First-principles data

[PBE] PdLaKO₃ in C2/m, (010)-plane biaxial strain: +1.6%: cell volume per atom = 17.0 Å3/atom [observed: unstrained PdLaKO3 (C2/m): volume 15.97 Å³/atom (294 K, diffraction)]
[PBEsol] VTaO₅ in P2₁/m, pressurized to 8 GPa: cell volume per atom = 12.3 Å3/atom [observed: VTaO5 (Pnma) at ambient pressure: volume 16.19 Å³/atom (diffraction)]
[LDA] Al2TeSe, sheet: electron affinity χ = 3.86 eV
[TPSS] LiNaCl₂ in P4/mmm (remark: doubtful; without LO-TO splitting): highest-frequency Γ mode without LO–TO splitting = 277 cm⁻¹